Computed values

Formula	Space group	System	Functional	Remark	Result	experimental value
trigonal Pt3SSe2Te3	#156	+2% uniaxial deformation along [1-100]	r2SCAN+D3(BJ)	doubtful	density of states within about 0.2 eV of the Fermi level 0.291 states/eV per atom	-
Ta2PtAl3	R-3m	-	r2SCAN meta-GGA	-	resistivity times mean free path, ρλ (along c) 15.10 10⁻¹⁶ Ω m²	-
LaRuGe	P4/nmm	-	r2SCAN+SOC	-	density of states within about 0.4 eV of the Fermi level 0.675 states/eV per atom	-
hexagonal Mg4Cu2SnGe	#187	-	PET-MAD-S 1.6 (machine-learned potential)	-	elastic constant C44 25.75 GPa; Poisson's ratio (Hill average) 0.323; longitudinal speed of sound in a polycrystal 4.382 km/s; transverse speed of sound in a polycrystal 2.239 km/s; elastic Debye temperature 281.6 K	-
cubic Ru3Rh	#221	-	r2SCAN meta-GGA	-	density of states within about 0.4 eV of the Fermi level 1.010 states/eV per atom; shear modulus (Hill average) 207.5 GPa; Young's modulus (Hill average) 513.1 GPa; highest zone-centre vibration of the computed cell 179.4 cm⁻¹; energy of mixing from Rh and Ru in the Fm-3m structure -10.75 meV/atom; Poisson's ratio (Hill average) 0.236	-
orthorhombic CoAg5	#65	-	HSEsol	not the ground state	density of states within about 0.2 eV of the Fermi level 0.244 states/eV per atom; largest spin moment on one atom 2.066 μB	-
CuAu-ordered CuInS2	#115	-1% isotropic strain within the (001) plane	PET-MAD-S 1.6+D3(BJ) (machine-learned potential)	-	lowest optical phonon at the zone centre (negative if imaginary) 60.04 cm⁻¹	-
tetragonal NaHI2	#140	-	HSE06 hybrid DFT	-	calculated smallest direct gap 4.087 eV	-
trigonal In2GaSb2As	#156	-	PET-OMAD-S (machine-learned potential)	without LO-TO splitting	highest zone-center phonon frequency 233 cm⁻¹	-
orthorhombic NbRuO4	#65	-	mBEEF	doubtful: the cells may be in different spin or electronic states, so their differences needn't come from the stated change	formation energy -2.04 eV per atom	-
Ag2CdSiS4	Pmn21	+2.4% biaxial strain in the (010) plane	DFT (PBEsol)	-	volume 21.9 Å³ per atom	-
A15 V3Ga	#223	+1.8% shear deformation between [110] and [001]	r2SCAN meta-GGA	without LO-TO splitting	highest zone-center phonon frequency 265 cm⁻¹	-
GeBi2Te4	R-3m	+0.75% uniaxial strain along [1-100]	r2SCAN+rVV10	-	volume 32.6 Å³ per atom	unstrained GeBi2Te4 (R-3m): volume = 29.61 Å³/atom (diffraction)
Pd4Ni	I4/mmm	-1% uniaxial strain along [110]	DFT (PBEsol)	-	lowest optical phonon at the zone centre (negative if imaginary) 90.17 cm⁻¹	-
trigonal GaNH2	#156	-	rev-vdW-DF2	-	calculated band gap 3.23 eV	-
tetragonal SrInN	#129	-	WC	-	lowest optical phonon at the zone centre (negative if imaginary) 89.95 cm⁻¹	-
orthorhombic La2AuAg3	#25	at a pressure of 3 GPa	DFT (PBEsol)	-	lowest optical phonon at the zone centre (negative if imaginary) 56.79 cm⁻¹	-
tetragonal MnInGaTe4	#82	-	r2SCAN meta-GGA	not the ground state	formation energy -0.49 eV per atom	-
Ni2In-type Zr2Al	-	-	rev-vdW-DF2	-	density of states within about 0.2 eV of the Fermi level 0.935 states/eV per atom	-
CsAlC2S3O3	P1	-	SevenNet-0 (machine-learned potential)	doubtful: the cell and its end members may not have kept one structure	energy of mixing from CsAlC2O6 and CsAlC2S6 in the R-3 structure 38.37 meV/atom	-
trigonal Mg2Al2Te4Se	#164	+0.5% uniaxial deformation along [1-100]	rVV10	-	calculated smallest direct gap 0.661 eV	-
triclinic MgCd2Hg2O5	#1	-	DFT (PBEsol)	doubtful: the cell and its end members may not have kept one structure	energy of mixing from MgCd4O5 and MgHg4O5 in the I-4 structure -2.684 meV/atom	-
MnHfN2	P3m1	-	HSE06 hybrid DFT	doubtful: a missing or small moment may come from starting with too little spin, or none	volume 11.0 Å³ per atom	-
hexagonal HfAlB4	#191	periodic 1/1 multilayer	MN12-L	-	density of states within about 0.4 eV of the Fermi level 0.172 states/eV per atom	-